First-principles data

Pb2(VO)3(SeO3)5 in Pnma
functional: HSE06+D3
atomic volume: 14.3 Å³ per atom
experimental value: volume = 14.74 Å³/atom (293 K, diffraction)

Ba4Ga4SnSe12 in P-421c
functional: GGA-PBE
atomic volume: 30.2 Å³ per atom
experimental value: volume = 28.69 Å³/atom (153 K, diffraction)

yellow-phase CsSnI3
functional: r²SCAN
atomic volume: 45.5 Å³ per atom
experimental value: volume = 43.59 Å³/atom (300 K, diffraction)

CsCl-type YAu
functional: MACE-MPA-0 (a learned potential that was trained on PBE), at its own relaxed structure and not DFT's
atomic volume: 23.5 Å³ per atom
experimental value: volume = 22.54 Å³/atom (diffraction)

CrP4 in C2/c
functional: revPBE+D3
atomic volume: 14.0 Å³ per atom

TbScO3 in Pnma
functional: MS2
atomic volume: 12.2 Å³ per atom
experimental value: volume = 12.39 Å³/atom (diffraction)

Th3Si2 in P4/mbm
functional: BEEF-vdW
atomic volume: 25.7 Å³ per atom
experimental value: volume = 25.50 Å³/atom (diffraction)

monoclinic CuO
functional: optB88-vdW
atomic volume: 11.1 Å³ per atom
experimental value: volume = 10.13 Å³/atom (diffraction)

ScCu2 in I4/mmm
functional: PBE0
atomic volume: 15.2 Å³ per atom

BaFeF4 in Cmc21
functional: r2SCAN0
atomic volume: 15.1 Å³ per atom
experimental value: volume = 15.33 Å³/atom (diffraction)

CeRu4Sb12 in Im-3
functional: optB86b-vdW
atomic volume: 23.8 Å³ per atom

rock-salt ScN in Fm-3m
functional: rev-vdW-DF2
atomic volume: 11.3 Å³ per atom
experimental value: volume = 11.39 Å³/atom (diffraction)

CaTiSiO5 in C2/c
functional: r2SCAN+D3
atomic volume: 11.4 Å³ per atom
experimental value: volume = 12.44 Å³/atom (diffraction)

zinc blende AlN
functional: vdW-DF3-opt2
atomic volume: 10.6 Å³ per atom
experimental value: AlN (P63mc): volume = 10.43 Å³/atom (diffraction)

BaPd(IO3)4 in P1
functional: vdW-DF-cx
atomic volume: 15.9 Å³ per atom
experimental value: volume = 16.60 Å³/atom (293 K, diffraction)

CsGdCdSe3 in Cmcm
functional: r2SCAN+rVV10
atomic volume: 31.4 Å³ per atom
experimental value: volume = 31.48 Å³/atom (153 K, diffraction)

NaSmP2S6 in P2_1/c
functional: PBE0
atomic volume: 22.6 Å³ per atom
experimental value: volume = 21.80 Å³/atom (diffraction)

InCl3 in C2/m
functional: GGA-PBE
atomic volume: 32.2 Å³ per atom

paramelaconite (Cu4O3)
functional: revTPSS
atomic volume: 11.9 Å³ per atom
experimental value: volume = 12.09 Å³/atom (diffraction)

monazite-type PbCrO4
functional: B3LYP
atomic volume: 15.9 Å³ per atom
experimental value: volume = 14.67 Å³/atom (diffraction)

chalcopyrite MnGeAs2
functional: r2SCAN+D4
atomic volume: 23.2 Å³ per atom

Mo
functional: DFT-LDA
atomic volume: 15.1 Å³ per atom
experimental value: volume = 15.57 Å³/atom (diffraction)

Fe2TiO4 in Imma
functional: rVV10
atomic volume: 10.9 Å³ per atom
experimental value: Fe2TiO4 (Fd-3m): volume = 11.14 Å³/atom (diffraction)

AuI in P4_2/ncm
functional: r2SCAN0
atomic volume: 36.0 Å³ per atom
experimental value: volume = 32.48 Å³/atom (diffraction)

Ag2In2GeSe6 in Cc
functional: optB86b-vdW
atomic volume: 26.2 Å³ per atom
experimental value: volume = 25.76 Å³/atom (diffraction)

Cu3PS4 in Pmn21
functional: GGA-PBE
atomic volume: 17.6 Å³ per atom
experimental value: volume = 17.52 Å³/atom (diffraction)

LiBa4Ga5Se12 in P-42_1c
functional: r2SCANh
atomic volume: 27.9 Å³ per atom
experimental value: volume = 27.35 Å³/atom (93 K, diffraction)

L21 Cu2MnAl
functional: r2SCANh
atomic volume: 13.0 Å³ per atom
experimental value: volume = 13.17 Å³/atom (diffraction)

half-Heusler MnPtSn in F-43m
functional: GGA-PBEsol
atomic volume: 19.1 Å³ per atom
experimental value: volume = 20.47 Å³/atom (diffraction)

Cu2Sb-type Mn2Sb
functional: vdW-DF-cx
atomic volume: 15.7 Å³ per atom
experimental value: volume = 18.17 Å³/atom (diffraction)

C15 HfMo2
functional: optB86b-vdW
atomic volume: 17.7 Å³ per atom
experimental value: volume = 18.13 Å³/atom (diffraction)

NaVSi2O6 pyroxene
functional: PBE0
atomic volume: 10.7 Å³ per atom
experimental value: volume = 10.70 Å³/atom (diffraction)